formula & symmetry & case & theory & remark & result & experiment \\
\hline
CuAl2AsSe2 & I-4m2 & (100) surface, 3.9 Å film & HSE12 & - & electron affinity (EA) 3.49 eV & - \\
CdAg₂SiS₃Te (010) & Cm, monoclinic & thickness t = 11.8 Å & r2SCAN+SOC & doubtful: it includes the strain energy of another functional's geometry & γ_surf 0.36 J m-2 & - \\
Tl₂FrCl₃ (100) & I4/mmm, tetragonal & thickness t = 4.7 Å & mBEEF & - & electron affinity (EA) 1.80 eV & - \\
ZrVN2 & P3m1 & - & PBEsol & - & density of states N(E) averaged over approximately EF ± 0.4 eV 0.634 states/eV per atom & - \\
Ti4C2O & C2/m & (001) surface, 13.9 Å film & optB88-vdW & doubtful: it includes the strain energy of another functional's geometry & γ_surf 2.42 J m-2 & - \\
PdLaSi (112̄0) & P6₃/mmc, hexagonal & thickness t = 6.3 Å & PBEsol & - & work function 3.60 eV & - \\
MoZnO₄ & - & ultrathin sheet & HSE06 & - & E_vac − E_VBM 8.78 eV & - \\
HfTi3Nb2N6 & P4/mmm & Zr substituting for Hf, 1 in 4 & r2SCAN & doubtful & energy of substitution 0.03 eV & - \\
PtMo₅Nb₆ & C2/m, monoclinic & neutral Nb-on-Mo antisite defect (site 3 of 3), calculated in a cell of 24 atoms & r2SCAN+SOC & - & density of states N(E) averaged over approximately EF ± 0.4 eV 0.579 states/eV per atom & - \\
Eu2PBr & R-3m & - & PBEsol & - & density of states N(E) averaged over approximately EF ± 0.2 eV 2.455 states/eV per atom; average electron speed at the Fermi level 0.481 10⁵ m/s; spin polarization P close to the Fermi level 95.53 %; largest local spin magnetic moment μ_spin 6.757 μ_B & - \\
Co5NiAl6 & P2/m & - & SG4 & - & atomic volume 11.4 Å^3/atom & - \\
MnCuYTe₃ & Cmcm, orthorhombic & ultrathin sheet, 2-layer slab & LDA & doubtful & work function 4.68 eV & - \\
Co2FeSi & Fm-3m & - & PBEsol & - & density of states N(E) averaged over approximately EF ± 0.4 eV 1.107 states/eV per atom; spin polarization P close to the Fermi level -66.33 %; largest local spin magnetic moment μ_spin 2.691 μ_B & ordered moment = 2.6 μB (L2_1 full Heusler, for Fe, 300 K, XMCD at L2) \\
SbSe & P3̄m1, trigonal & S incorporated on the Se sublattice (site 3 of 3), on 1 of 24 sublattice sites & mBEEF & doubtful: it includes the strain energy of another functional's geometry & energy of substitution 0.02 eV & - \\
Al₂GaInB₂Sb₆ & P1, triclinic & - & BEEF-vdW & - & calculated band gap 0.00 eV & - \\
IrCo2Al & - & (110) film, about 7 Å thick, with Ag for the outermost Al & HSE06 & - & net spin moment 1.16 μB/atom & - \\
GaZn₂AlNi₃ & C2/m, monoclinic & - & BLYP & doubtful: it includes the strain energy of another functional's geometry & formation energy from the elements -0.30 eV atom⁻¹ & - \\
In₃Se₄ & - & Pb incorporated on the In sublattice (6-fold site) in a sheet, on 1 of 12 sublattice sites & PET-MAD-S 1.6 (machine-learned potential) & - & energy of substitution 0.03 eV & - \\
TiRh2Sn & I4/mmm & (100) surface, 4.1 Å film & HSE06 & doubtful: it includes the strain energy of another functional's geometry & γ_surf 2.02 J m-2 & - \\
Ba2Cu6P3 & P-62m & - & PBEsol & - & atomic volume 19.0 Å^3/atom & - \\
Hg₂OCl & P1̄, triclinic & Cd incorporated on the Hg sublattice (2-fold site), on 1 of 16 sublattice sites & HSE06 & - & calculated largest energy gap near the Fermi level 2.728 eV; calculated gap between the highest occupied and lowest unoccupied levels 2.728 eV & - \\
FrCdP & P4/nmm & - & N12-SX & - & calculated band gap 0.85 eV & - \\
ZnCuPtTa (110) & F4̄3m, cubic & thickness t = 4.3 Å & AM05 & - & density of states N(E) averaged over approximately EF ± 0.2 eV 0.775 states/eV per atom & - \\
Pd₃Ti₂ (010) & Cmcm, orthorhombic & thickness t = 4.7 Å & PBEsol & - & average nearest-neighbor distance 2.533 angstrom; separation of the film's two opposite outermost atomic planes 2.231 angstrom; minimum nearest-neighbour distance 2.521 angstrom & - \\
B2 InPd & - & Ti incorporated on the In sublattice, x_Ti = 6.25% & HSE06 & - & density of states N(E) averaged over approximately EF ± 0.4 eV 0.354 states/eV per atom & - \\
AuSr₂N & P2₁/m, monoclinic & - & PBEsol & - & lowest zone-centre optic mode frequency (negative when imaginary) 40.72 cm⁻¹ & - \\
TaK₃SeTe₃ & R3m, rhombohedral & - & HSE06 & - & cell length a 12.30 angstrom; cell length c 7.095 angstrom & - \\
Ta2W3Mo2 & R-3m & - & HSE06 & doubtful: it includes the strain energy of another functional's geometry & formation energy from the elements -0.14 eV atom⁻¹ & - \\
Pd2FePt3Co2Ni2 & I4mm & - & PBEsol & - & mass density 14.06 g/cm3; average nearest-neighbor distance 2.580 angstrom; cell length a 3.746 angstrom; cell length c 36.67 angstrom; avg. distance from Fe to its 8 NNs 2.560 angstrom; avg. distance from Pt to its 8 NNs 2.599 angstrom & - \\
Al₂Zr₃ (100) & P4₂/mnm, tetragonal & thickness t = 11.4 Å & HSE06 & - & work function 3.62 eV & - \\
Pt4Sn & I4/m & - & PBEsol & - & atomic volume 15.9 Å^3/atom & - \\
GaIn₆P₃As₄ & R3m, rhombohedral & Ge incorporated on the In sublattice (site 3 of 6), x_Ge = 5.56% & HSE06 & doubtful & total magnetization of the cell 0.000 μ_B; largest local spin magnetic moment μ_spin 0.000 μ_B & - \\